Comparing methods with experiment: volume

CsN2H5S2O6 (P212121)
- calculated, r²SCAN+rVV10: 12.11 Å³/atom
- experiment: 12.69 Å³/atom (295 K, diffraction)

double perovskite LiLa2RuO6
- calculated, GGA-PBE: 12.64 Å³/atom
- calculated, GGA-PBEsol: 12.04 Å³/atom
- calculated, r²SCAN: 12.27 Å³/atom
- experiment: 12.20 Å³/atom (diffraction)

stannite-type CuZn2GaS4
- calculated, GGA-PBE: 19.8 Å³/atom
- calculated, r²SCAN: 19.07 Å³/atom
- calculated, HSE: 19.46 Å³/atom
- experiment: 19.03 Å³/atom (299 K, diffraction)

C6H7N3O3 (P212121)
- calculated, r²SCAN+rVV10: 8.95 Å³/atom
- experiment: 9.69 Å³/atom (298 K, diffraction)

CaAuIn2 (Cmcm)
- calculated, GGA-PBE: 24.41 Å³/atom
- calculated, GGA-PBEsol: 23.08 Å³/atom
- calculated, r²SCAN: 23.64 Å³/atom
- experiment: 23.29 Å³/atom (diffraction)

C14H18Cl2CrN2 (P-1)
- calculated, r²SCAN+rVV10: 9.74 Å³/atom
- experiment: 10.42 Å³/atom (203 K, diffraction)

EuIn2As2 (P63/mmc)
- calculated, HSE: 28.11 Å³/atom
- calculated, PBE0: 28.03 Å³/atom
- calculated, GGA-PBEsol: 26.87 Å³/atom
- experiment: 27.42 Å³/atom (90 K, diffraction)

CsSn (P-43n)
- calculated, r²SCAN: 49.52 Å³/atom
- experiment: 47.12 Å³/atom (diffraction)

C13H23N3O3 (P1)
- calculated, r²SCAN+rVV10: 8.21 Å³/atom
- experiment: 8.89 Å³/atom (293 K, diffraction)

C3H4N4 (P-1)
- calculated, r²SCAN+rVV10: 9.04 Å³/atom
- experiment: 9.85 Å³/atom (295 K, diffraction)

CsTaPS6 (P21/c)
- calculated, r²SCAN+rVV10: 26.14 Å³/atom
- experiment: 26.44 Å³/atom (293 K, diffraction)

K2Ag2SnSe4 (P2/c)
- calculated, r²SCAN+rVV10: 27.47 Å³/atom
- calculated, r²SCAN: 28.33 Å³/atom
- calculated, GGA-PBE: 29.3 Å³/atom
- experiment: 27.74 Å³/atom (diffraction)

LuFe2O4 (R-3m)
- calculated, GGA-PBEsol: 11.76 Å³/atom
- calculated, DFT-LDA: 11.31 Å³/atom
- calculated, HSE: 12.14 Å³/atom
- experiment: 12.34 Å³/atom (diffraction)

Remeika phase La3Rh4Sn13
- calculated, r²SCAN: 23.59 Å³/atom
- experiment: 23.14 Å³/atom (diffraction)

monoclinic Ag2S
- calculated, DFT-LDA: 17.69 Å³/atom
- calculated, GGA-PBEsol: 18.53 Å³/atom
- experiment: 17.97 Å³/atom (diffraction)
- experiment: 18.93 Å³/atom (diffraction)
- experiment: 18.90 Å³/atom (diffraction)

C18Br6 (Fdd2)
- calculated, DFT-LDA: 17.99 Å³/atom
- calculated, r²SCAN+D3(BJ): 19.34 Å³/atom
- calculated, rVV10: 19.15 Å³/atom
- experiment: 19.28 Å³/atom (150 K, diffraction)